Calculated properties

At the r2SCAN level, W6PtRh (P4/mmm) (at 4.5 GPa) shows an a-axis length of 3.944 Å, a c of 7.885 Å, a density of 18.97 g cm⁻³, a mean nearest-neighbour distance of 2.781 Å, a shortest Pt–neighbor distance in the first coordination shell of 2.788 Å and a maximum distance from Pt to its first-shell neighbors of 2.798 Å.

According to PBEsol, Ba2PrRuO6 (I4/mmm) has an a-axis length of 5.895 Å, a c of 8.335 Å, a density of 7.025 g cm⁻³ and a mean nearest-neighbour distance of 2.190 Å.

According to r2SCAN, Ir7Sn (Fm-3m) has an a-axis length of 7.806 Å, a density of 20.45 g cm⁻³, a mean nearest-neighbour distance of 2.760 Å, a shortest Ir–neighbor distance in the first coordination shell of 2.760 Å and a maximum distance from Ir to its first-shell neighbors of 2.760 Å.

According to r2SCAN+D3(BJ), BiSF (Pnma) has an a-axis length of 6.695 Å, a b lattice parameter of 3.917 Å, a c of 8.528 Å, a density of 7.722 g cm⁻³, a mean nearest-neighbour distance of 2.499 Å and a shortest Bi–X distance (X any atom) of 2.421 Å.

At the PBEsol level, BaEr2NiO5 (Immm) shows an a-axis length of 3.699 Å, a b lattice parameter of 5.690 Å, a c of 11.15 Å, a density of 8.639 g cm⁻³ and a mean nearest-neighbour distance of 2.167 Å. When it is measured, a = 3.757, b = 5.737, c = 11.302 Å (diffraction, on the paper's own axes).

According to r2SCAN, V2CSb (P63/mmc) (+1.5% biaxial strain in the (0001) plane) has an a-axis length of 3.225 Å, a c of 12.26 Å, a density of 7.088 g cm⁻³, a mean nearest-neighbour distance of 2.269 Å, a shortest V–neighbor distance in the first coordination shell of 2.082 Å and a maximum distance from V to its first-shell neighbors of 2.082 Å.

According to HSE06+D3, alpha-tetrafluoromethane (at 4 GPa) has an a-axis length of 7.953 Å, a b lattice parameter of 3.931 Å, a c of 7.643 Å, a density of 2.787 g cm⁻³, a mean nearest-neighbour distance of 1.322 Å and a shortest C–neighbor distance in the first coordination shell of 1.322 Å. In experiments on CF4 (C2/c), a = 8.435, b = 4.32, c = 8.48 Å (diffraction, on the paper's own axes).

According to r2SCAN, Ti2CoPd2Si4 (P-3m1) (+0.8% uniaxial strain along [11-20]) has an a-axis length of 4.023 Å, a c of 9.859 Å, a density of 5.734 g cm⁻³, a mean nearest-neighbour distance of 2.411 Å, a shortest Ti–neighbor distance in the first coordination shell of 2.340 Å and a maximum distance from Ti to its first-shell neighbors of 2.523 Å.

At the r2SCAN level, MgScTi4Ni6 (I4/mmm) (-2.4% uniaxial strain along [110]) shows an a-axis length of 4.253 Å, a c of 18.48 Å, a density of 6.095 g cm⁻³, a mean nearest-neighbour distance of 2.545 Å, a shortest Ni–neighbor distance in the first coordination shell of 2.459 Å and a maximum distance from Ni to its first-shell neighbors of 3.064 Å.

At the r2SCAN+rVV10 level, NbW2MoS8 (P3m1) (+2.4% uniaxial strain along [1-100]) shows an a-axis length of 3.265 Å, a c of 24.68 Å, a density of 6.017 g cm⁻³, a mean nearest-neighbour distance of 2.422 Å, a shortest S–neighbor distance in the first coordination shell of 2.411 Å and a maximum distance from S to its first-shell neighbors of 2.462 Å.

At the HSE06+D3 level, Ga8TeSe4S3 (P3m1) (at 1 GPa) shows an a-axis length of 3.714 Å, a c of 31.60 Å, a density of 4.828 g cm⁻³, a mean nearest-neighbour distance of 2.418 Å, a shortest S–neighbor distance in the first coordination shell of 2.366 Å and a maximum distance from S to its first-shell neighbors of 2.366 Å.

According to r2SCAN, Fe2Au5Si (Pbam) (remark: not the ground state) has an a-axis length of 5.699 Å, a b lattice parameter of 10.76 Å, a c of 4.203 Å, a density of 14.49 g cm⁻³ and a mean nearest-neighbour distance of 2.617 Å.

According to r2SCAN+D3(BJ), carbon diselenide (Cmce) (at 4 GPa) has an a-axis length of 5.860 Å, a b lattice parameter of 5.335 Å, a c of 8.581 Å, a density of 4.208 g cm⁻³ and a mean nearest-neighbour distance of 1.690 Å.

At the PBEsol level, ScTiMn4 (F-43m) (spins tetrahedral) shows an a-axis length of 6.740 Å, a density of 6.780 g cm⁻³ and a mean nearest-neighbour distance of 2.515 Å.

At the r2SCAN level, Hf4Pt4Zn3Cd (P-1) (+2.4% biaxial strain in the (010) plane) shows an a-axis length of 5.084 Å, a b lattice parameter of 6.819 Å, a c of 7.082 Å, a density of 13.95 g cm⁻³, a mean nearest-neighbour distance of 2.678 Å and a shortest Zn–neighbor distance in the first coordination shell of 2.603 Å.

At the r2SCAN level, Ba2PtCu (R3m) shows an a-axis length of 4.497 Å, a c of 25.34 Å, a density of 5.986 g cm⁻³, a mean nearest-neighbour distance of 2.940 Å and a shortest Pt–X distance (X any atom) of 2.596 Å.